First-principles data

Mn2SSe (P4mm) by rVV10 => largest spin moment on one atom 3.370 μB
ScBiO2S (I4mm), lattice parameters set to ScBiO2Se values by DFT-PBEsol => mean distance to the nearest neighbour 2.355 Å, mean distance from the S site to its 12 nearest neighbours 3.223 Å
PbCdSe2 (P-6m2), lattice parameters set to PbZnSe2 values by rev-vdW-DF2 => density of states within about 0.2 eV of the Fermi level 0.413 states/eV per atom
Ca2TiSnO6 (Fm-3m) by DFT-PBEsol (remark: doubtful) => hole mass (harmonic mean over directions) 1.085 m_e
Ta3WSi4C8 (I-4m2) by PET-OMAD-S (machine-learned potential) => volume 12.0 Å³/atom
ordered Na0.5Li0.5TaO3 (R32) by DFT-PBE => bulk modulus 139 GPa
LaB6 (lanthanum hexaboride) (Pm-3m), +3% biaxial strain parallel to (001) by DFT-PBEsol => volume 10.6 Å³/atom [observed: unstrained LaB6 (Pm-3m): volume = 10.26 Å³/atom (diffraction)]
HfTiN2 (Pmmn), -3% biaxial strain in the (001) plane, other dimensions held by DFT-r2SCAN => density of states within about 0.2 eV of the Fermi level 0.328 states/eV per atom, energy relative to the unstrained cell 43.35 meV/atom, mean in-plane stress, positive in tension -23.26 GPa
WMo3Te8 (Pmm2) by r2SCAN+rVV10 (remark: doubtful) => hole mass (harmonic mean over directions) 1.375 m_e
Sr2Pd2In (C2/c), +4.5% biaxial strain in the (100) plane by DFT-r2SCAN => density of states within about 0.2 eV of the Fermi level 0.430 states/eV per atom, energy relative to the unstrained cell 24.70 meV/atom, mean in-plane stress, positive in tension 3.278 GPa
GdCo9Si4 (I4/mcm) by PBE+U => volume 12.2 Å³/atom
LiAg7O4 (C2/m), -1.5% biaxial strain parallel to (100) by PBE0@PBE => computed smallest direct gap 2.185 eV
La2YAl3O9 (Cmmm), +1.2% biaxial strain parallel to (001) by DFT-PBE => lattice constant a 5.412 Å, lattice constant b 16.22 Å, lattice constant c 3.746 Å, density 5.977 g/cm³, mean distance to the nearest neighbour 2.048 Å, shortest distance from La to its first shell of neighbours 2.681 Å
WMoS3Se (Cm), +6.75% shear strain between [001] and [010] by PBE+D3(BJ) => energy relative to the unstrained cell 22.67 meV/atom, shear stress 5.959 GPa
Al3PN2 (Cmc21) by HSE06@PBE => computed smallest direct gap 3.551 eV
NaTmO2 (I41/amd), +3% biaxial strain in the (001) plane by DFT-PBE => lattice constant a 4.723 Å, lattice constant c 10.00 Å, density 6.668 g/cm³, mean distance to the nearest neighbour 2.287 Å, shortest distance from Tm to its first shell of neighbours 2.258 Å, longest distance from Tm to its first shell of neighbours 2.374 Å
CoNiGeSi (Pmn21), -3.6% equibiaxial strain in (001), other strain components zero by DFT (LDA) => density of states within about 0.2 eV of the Fermi level 0.327 states/eV per atom, energy relative to the unstrained cell 48.37 meV/atom, mean in-plane stress, positive in tension -19.80 GPa
PtNi3GeSi3 (Pm) by DFT-r2SCAN => density of states within about 0.2 eV of the Fermi level 0.264 states/eV per atom
WC-type molybdenum phosphide, -3% biaxial strain parallel to (0001) by PET-MAD-S 1.6 (machine-learned potential) => volume 13.8 Å³/atom [observed: unstrained MoP (P-6m2): volume = 14.35 Å³/atom (diffraction)]
CuInCr2Se6 (R3) by DFT-PBEsol => volume 19.9 Å³/atom
ordered W0.5Mo0.5STe (P3m1) by rev-vdW-DF2 => computed band gap 0.19 eV
ZrGeO4 (zirconium germanate) (P-4m2) by revPBE (remark: doubtful) => hole mass (harmonic mean over directions) 1.648 m_e
CoNi3Ag2Sn2 (Pm) by DFT-PBE => volume 15.1 Å³/atom
ScYAl2N4 (Pm) by MACE-MPA-0 (machine-learned potential) => lowest optical phonon at the zone centre (negative if imaginary) 127.7 cm⁻¹